Measurements on NbBO4 (I41/amd) find a volume of 8.81 Å³/atom (diffraction). r2SCAN, at 300 K with vibrations predicts that NbBO4 (space group No. 141) has a volume at 300 K with vibrations by r2SCAN of 8.95 Å³ per atom.

rev-vdW-DF2 gives Ge2SeS (space group R3m) a density of 4.88 g/cm³ and an energy above competing phases of 22 meV/atom.

In experiments on YCo4B (P6/mmm), the ordered moment is 0.6 μB (powder, for Co, neutron diffraction) and the saturation moment per atom is 0.47 μB (4.2 K, magnetization isotherms up to 9 T). r²SCAN predicts that YCo4B (space group P6/mmm) (remark: the magnetic order is undecided) has a largest atomic moment of 1.92 μB, a magnetisation of 0.71 T and a size of the spin polarisation at Fermi level of 24 %.

r²SCAN predicts that Dy3NiGaSe7 (space group No. 173) has a volume of 23 Å³ per atom.

When NiTiO3 (R-3) is measured, the volume is 10.08 Å³/atom (diffraction). r²SCAN gives ilmenite NiTiO3 (space group R-3) a volume of 10 Å³ per atom.

r2SCAN+rVV10 gives ordered GaSb0.125As0.875 (space group No. 216) a volume of 23 Å³ per atom.

HSE06 gives LiIn3As2S2 (space group No. 115) a calculated band gap of 1.2 eV.

r²SCAN predicts that ZrFe4Si2 (space group Pnnm) has a volume of 13 Å³ per atom.

DD-r2SCANH gives Si2H2S3 (space group No. 114) a calculated band gap of 5.3 eV.

r²SCAN predicts that Ta3Al2Si4 (space group C2) has an energy of formation of -0.4 eV per atom.

r²SCAN predicts that YCu4Al8 (space group No. 139) has a density of 4.77 g/cm³, an energy above competing phases of -7 meV/atom, a cohesive energy of 4.07 eV/atom and a states at Fermi level of 0.25 per eV per atom.

r²SCAN predicts that Ba3CrS5 (space group No. 193) has a net moment of 0.0 μB per atom.

derived from diffusion Monte Carlo on cohesion (with LDA's fixed nodes) and from the RPA on formation and cohesion (on r2SCAN's orbitals) gives BaP3 (space group C2/m) a shortfall of the RPA's cohesive energy of 0.08 eV per atom.

r²SCAN predicts that CaCoNiSi2 (space group No. 119) (remark: the magnetic order is undecided) has a largest atomic moment of 1.02 μB, a magnetisation of 0.00 T, a size of the spin polarisation at Fermi level of 0.00 % and a lead of parallel spins over the best other order of -3 meV per magnetic atom.

r2SCAN+rVV10 predicts that a (10-10) slab of Cd3Te2Se (space group No. 156) has a surface energy of 0.5 J/m².

r2SCAN+rVV10 gives a (001) slab of AuInI4 (space group No. 11) a surface energy of 0.1 J/m².

the relaxation of a second structure type (r2SCAN) predicts that MoC (space group No. 216) (type: rock salt) has a change of volume to the rock-salt form of -19.1 % and a calculated change of the functional's gap to the rock-salt form of 0.00 eV.

r2SCAN+DMFT at 600 K with a fixed double counting, paramagnetic gives Fe3Pt2 (space group No. 139) a paramagnet's gap by DMFT of 0.0 eV, a largest instantaneous local moment along one axis by DMFT of 2.79 μB and a paramagnet's largest lasting local moment along one axis by DMFT of 2.55 μB.

Measurements on Co2FeSn (Fm-3m) find a saturation moment per atom of 1.295 μB (film, 5 K, magnetometry). r²SCAN predicts that Heusler Co2FeSn has a net moment of 1.5 μB per atom.

r²SCAN predicts that a (103) slab of YWC2 (space group No. 62) has a work function of 3.4 eV.

PBEsol+DMFT at 600 K with a fixed double counting, paramagnetic predicts that γ2-Mn5Al8 has a paramagnet's gap by DMFT of 0.0 eV, a largest instantaneous local moment along one axis by DMFT of 2.87 μB and a paramagnet's largest lasting local moment along one axis by DMFT of 2.31 μB.

HSE06 predicts that Bi24V2O41 (space group No. 16) has a calculated band gap of 2.9 eV.

r2SCANh predicts that CuAlGeTe4 (space group No. 82) has a calculated least direct gap of 1.43 eV and a density of 5.39 g/cm³.

full matrix elements in PBEsol, on HSE06's bands gives HgBeTe2 (space group No. 122) (carriers: electrons) an electron mobility from full matrix elements of 180 cm²/(V s).

r²SCAN predicts that BeSnN2 (space group I-42d) has a bulk modulus of 169 GPa.

r2SCAN+rVV10 predicts that Ag2CdBr4 (space group No. 121) has a density of 5.08 g/cm³, an energy above competing phases of 77 meV/atom and a cohesive energy of 2.56 eV/atom.

When SrTeO3 (C2) is measured, the volume is 17.89 Å³/atom (295 K, diffraction). r²SCAN predicts that SrTeO3 (space group P21/m) has a volume of 17 Å³ per atom.

HSE06 with spin-orbit coupling predicts that alpha-MoGe2 has a separation of the Weyl points nearest the Fermi level by HSE06 of 0.00 Å⁻¹ and a log10 of the conduction electrons per cm³ at 300 K by HSE06 of 20.1.

Experimentally, Mg2Cu (Fddd) has a volume of 18.22 Å³/atom (diffraction). r²SCAN gives Mg2Cu (space group No. 70) a volume of 18 Å³ per atom.

r²SCAN gives Zn2TeS (space group Cm) a shear modulus of 30 GPa and a Young's modulus of 77 GPa.

r2SCAN+U gives NiAsO3 (space group No. 162) a density of 4.80 g/cm³ and an energy above competing phases of 89 meV/atom.

r²SCAN predicts that α-ZnCl2 has a net moment of 0.0 μB per atom.